Simulation summary

* MgHg2ZnSe4 (I-4, tetragonal), temperature: 300: hybrid DFT (HSE06) lattice contribution to the thermal conductivity at 300 K, maximum over all directions (Boltzmann transport, HSE06) 1.36 W m-1 K-1, direction-averaged LTC in the isotopically pure limit at 300 K (phonon BTE at the HSE06 level) 1.33 W m-1 K-1, 4ph share of the total scattering rate of heat-carrying phonons at 300 K (HSE06 phonon BTE) 29.9 %, phonon mean free path at 50% cumulative lattice thermal conductivity at 300 K (BTE, HSE06) 82.4 nm, BTE-calculated a-axis lattice thermal conductivity κL at T = 300 K at the HSE06 level 1.29 W m-1 K-1, lattice thermal conductivity along the b axis at 300 K from the Boltzmann transport equation with HSE06 1.29 W m-1 K-1
* BaHo2NiO5 (Immm, orthorhombic): r²SCAN+U, with HSE06's ε∞ frequency of the highest optical mode at the Γ point (LO–TO splitting included) 817 1/cm
* Li2SnN2 (P-3m1, trigonal): ensemble Monte Carlo (on r²SCAN's valleys corrected by HSE06) mean electron velocity over the first 50 nm of travel (E = 300 kV/cm) 2.51 10⁷ cm/s, drift velocity of electrons in an electric field of 300 kV/cm 2.42 10⁷ cm/s
* GeAs4O12 (Pbcn, orthorhombic), (110) facet: DFT (r2SCAN) ionization potential 9.1 eV
* GaV3O9 (C2/c, monoclinic): DFT (r2SCAN) cell volume per atom 15 Å³ per atom
* CdSiN2 (Pna2_1, orthorhombic), temperature: 300, mass of: Cd, mass: 24.3: Boltzmann equation in r²SCAN+rVV10, with Cd's mass set to 24.3 Γ_4ph/Γ_total of heat-carrying phonons at 300 K (r2SCAN, BTE, mass of one element changed) 2.8 %, phonon mean free path at 50% cumulative lattice thermal conductivity at 300 K (BTE, r2SCAN, one element's mass changed) 218.3 nm, a-axis lattice thermal conductivity κ_lat at 300 K with mass substitution on one element (r2SCAN, phonon BTE) 37.19 W m-1 K-1, r2SCAN lattice thermal conductivity κ_lat in the b direction at 300 K from the Boltzmann transport equation with one element's mass altered 44.59 W m-1 K-1, phonon thermal conductivity in the c direction at 300 K from the BTE with r2SCAN force constants and one element assigned a different mass 43.35 W m-1 K-1
* TiGeO3 (R-3, rhombohedral): DFT (r2SCAN) computed band gap 1.4 eV
* spinel Fe2GeO4, temperature: 300, grain: 1: Boltzmann equation in the hybrid HSE06 average fractional linewidth Γ/ω at T = 300 K from the HSE06 phonon BTE 1.88 %, coherence (tunnelling) conductivity normalised to total κL at 300 K (HSE06 + BTE) 5.30 %
* Cs2SiSe4 (C2/m): a fit to the RPA's screening (on r²SCAN's bands) range-separation parameter 1.16 Å⁻¹
* BaGe2O5 (Cmce, orthorhombic): r²SCAN+rVV10 K0 122 GPa
* In2AsP (I-42d, tetragonal), temperature: 300, mass of: As, mass: 121.8: Boltzmann equation in r²SCAN+rVV10, with As's mass set to 121.8 relative coherence contribution to the lattice thermal conductivity at 300 K (BTE, r2SCAN, one element's mass changed) 1.08 %, Γ_4ph/Γ_total of heat-carrying phonons at 300 K (r2SCAN, BTE, mass of one element changed) 15.2 %, phonon mean free path at 50% cumulative lattice thermal conductivity at 300 K (BTE, r2SCAN, one element's mass changed) 355.7 nm, a-axis lattice thermal conductivity κ_lat at 300 K with mass substitution on one element (r2SCAN, phonon BTE) 17.27 W m-1 K-1, r2SCAN lattice thermal conductivity κ_lat in the b direction at 300 K from the Boltzmann transport equation with one element's mass altered 17.27 W m-1 K-1, phonon thermal conductivity in the c direction at 300 K from the BTE with r2SCAN force constants and one element assigned a different mass 16.44 W m-1 K-1
* chalcopyrite ZnSiAs2, temperature: 300, carriers: electrons, doping: 19: AMSET, without screening, in r²SCAN with spin-orbit coupling electron mobility at 300 K (AMSET) 496 cm²/(V s), AMSET thermopower at n = 10¹⁹ cm⁻³ and T = 300 K -294 μV K⁻¹, maximum n-type power factor at 300 K (AMSET) 38.0 μW/(cm K²) [experiment: electron mobility 40 cm²/(V s) (300 K, undoped)]
* BaRuTeO6 (P312, trigonal): DFT (r2SCAN) K0 98 GPa
* Ti3WC4 (I4/mmm, tetragonal): the Boltzmann equation for a metal (r²SCAN, scaled by Ziman's formula, with PBEsol's spin-orbit correction) phonon-limited resistivity at 77 K from the Ziman formula (r2SCAN, including any spin-orbit correction) 3.76 uOhm cm
* CuNiMnO4 (P4_322, tetragonal), temperature: 300, grain: 20: r²SCAN+U relative weight of four-phonon processes in the scattering of heat-conducting phonons at 300 K (r2SCAN+U Boltzmann transport) 5.8 %, thermal-conductivity-weighted median phonon mean free path Λ50 at 300 K (Boltzmann transport, r2SCAN with Hubbard U) 41.2 nm
* BaMgIn3 (I-4m2, tetragonal): DFT (r2SCAN) mass density 5.70 g/cm³, energy above the convex hull of competing phases -16 meV atom⁻¹, E_coh per atom 2.69 eV per atom, DOS at the Fermi level 0.32 per eV per atom
* Y2(CN2)3 (R-3c, rhombohedral): DFT (r2SCAN) rigidity modulus 22 GPa, Young's modulus of elasticity 61 GPa
* CdSnP2 (I-42d, tetragonal), temperature: 300: Boltzmann equation in PET-MAD, on a structure that the potential relaxed and DFT didn't coherence (tunnelling) conductivity normalised to total κL at 300 K (BTE, MLIP force constants) 1.00 %, 4ph share of the total scattering rate of heat-carrying phonons at 300 K (phonon BTE with an ML potential) 17.0 %, Λ50 at 300 K (phonon BTE, MLIP) 371.4 nm, lattice thermal conductivity κa at 300 K (Boltzmann transport, ML potential) 17.53 W m-1 K-1, lattice contribution to the thermal conductivity along b at 300 K (Boltzmann transport, ML interatomic potential) 17.53 W m-1 K-1, lattice contribution to the c-axis thermal conductivity at 300 K from Boltzmann transport theory with a machine learning potential (MLP) 17.79 W m-1 K-1 [experiment: thermal conductivity 14 W/(m K) (chalcopyrite, 300 K)]
* chalcopyrite ZnSnAs2: Boltzmann equation in r²SCAN+rVV10 wave-like tunneling fraction of the lattice thermal conductivity at 300 K from the Boltzmann transport equation with r2SCAN 1.17 %, lattice thermal conductivity anisotropy ratio κ_max/κ_min at 300 K (BTE, r2SCAN) 1.06, lattice thermal conductivity along the least conductive direction at 300 K (BTE, r2SCAN) 17.69 W m-1 K-1, mean relative spectral width of the phonon modes at 300 K from Boltzmann transport theory at the r²SCAN level 1.13 %, BTE-calculated mean phonon thermal conductivity κph at 300 K using the r²SCAN functional 18.02 W m-1 K-1 [experiment: thermal conductivity 7.4 W/(m K) (298 K)]
* Zn5Se4S (R3m, rhombohedral): AMSET without the carriers' screening of phonons (r²SCAN's bands fitted to HSE06's, with spin-orbit coupling) hole mobility at 600 K (AMSET) 14 cm²/(V s), p-type PF_max (AMSET, 600 K) 6.7 μW/(cm K²), p-type Seebeck coefficient S (10¹⁹ cm⁻³, 600 K, AMSET) 351 μV K⁻¹, p-type zT_max at 600 K for an assumed κ_lat 0.24, hole drift mobility along the second-best axis at T = 600 K from AMSET 20 cm²/(V s), Fröhlich scattering rate for holes in the pristine material at 600 K 138.3 per ps
* MgBe2Te3 (Cc), temperature: 300, mass of: Be, mass: 65.4: Boltzmann equation in r²SCAN+rVV10, with Be's mass set to 65.4 directionally averaged κL at 300 K from the r2SCAN phonon BTE with one element's mass altered 10.17 W m-1 K-1, maximum directional κL at 300 K from the r2SCAN phonon Boltzmann transport equation with one element's mass modified 10.80 W m-1 K-1, lattice thermal conductivity along the least conductive direction at 300 K (BTE, r2SCAN, one element's atomic mass modified) 9.77 W m-1 K-1, lattice thermal conductivity anisotropy κ_max/κ_min at 300 K with one element's mass changed (BTE, r2SCAN) 1.11, κ_lat (avg., isotopically pure, 300 K, r2SCAN-BTE, mass of one element modified) 10.47 W m-1 K-1, average frequency-normalised phonon broadening at 300 K from Boltzmann transport in r2SCAN with a modified mass for one element 0.59 %
* CaVO2 (R-3m, rhombohedral), temperature: 300, mass of: Ca, mass: 50.9: Boltzmann equation in r²SCAN+U, with Ca's mass set to 50.9 (remark: without scattering by spins) b-axis lattice thermal conductivity κl at T = 300 K from Boltzmann transport theory in r2SCAN+U, with one element assigned a different mass 28.91 W m-1 K-1, κph ∥ c (300 K, phonon BTE, r2SCAN+U, mass of one atomic species changed) 26.64 W m-1 K-1
* Li7NbO6 (R3, rhombohedral): DFT (r2SCAN) E_form -2.3 eV per atom
* Rh5Pt2 (I4/mmm, tetragonal): DFT (r2SCAN) rigidity modulus 127 GPa, Young's modulus of elasticity 330 GPa
* Mg4NiIn (P4/mmm), spin-orbit: if heavy: DFT (r2SCAN) r2SCAN electron-phonon resistivity at 300 K in the lowest-resistivity direction, including any SOC correction 6.64 uOhm cm, ρ_max/ρ_min over directions (r2SCAN, SOC-corrected where applicable) 1.31, phonon-limited resistivity at 77 K from the Ziman formula (r2SCAN, including any spin-orbit correction) 1.31 uOhm cm, temperature coefficient of the phonon-limited resistivity at 300 K (r2SCAN, with any spin-orbit correction) 0.356 % per K, τ_Drude (300 K, r2SCAN, SOC-corrected where applicable) 15.1 fs, unscreened plasma frequency (r2SCAN, spin-orbit corrected where applicable) 6.70 eV
* Ca2IrO5 (Pnma, orthorhombic): DFT (r2SCAN) rigidity modulus 50 GPa, Young's modulus of elasticity 128 GPa
* Mg8ZnN6 (P6_3/mcm, hexagonal): DFT (r2SCAN) highest principal lattice thermal conductivity (LTC) at 300 K from an r2SCAN phonon BTE calculation 8.66 W m-1 K-1
* ZrW3N4 (Pm-3m): r²SCAN, for the best-conducting or the mean polarisation (remark: above a zero of ε1 at 4.77 eV that is too damped to count) lowest plasmon excitation energy (polarization-averaged or polarized along the best-conducting direction) 19.20 eV
* HgCdSeS (I2_12_12_1, orthorhombic): DFT (r2SCAN) K0 55 GPa
* Cd2SnGeP4 (I-4, tetragonal): HSEsol static εr 12
* BaNb2O6 (Pmma, orthorhombic): hybrid DFT (HSE06) computed band gap 3.3 eV [experiment: BaNb2O6 (C2221): band gap 3.77 eV (powder, diffuse reflectance)]
* CuMn2O5 (C2/c, monoclinic): Meep, on r²SCAN+U with the gap of HSE06 wire-grid polarization extinction ratio (PER) at 365 nm 10.5 dB, wire-grid pass-axis transmission (365 nm) 81 %